MgZnW2O8 (P2); CHGNet 0.3.0 (machine-learned potential); volume: 11.5 Å³ per atom
BaCu2O2 (I4_1/amd, #141), -4.5% biaxial strain in the (100) plane; rigid-ion Morse (force field); volume: 15.1 Å³ per atom; vs expt.: unstrained BaCu2O2 (I41/amd): volume 16.48 Å³/atom (diffraction)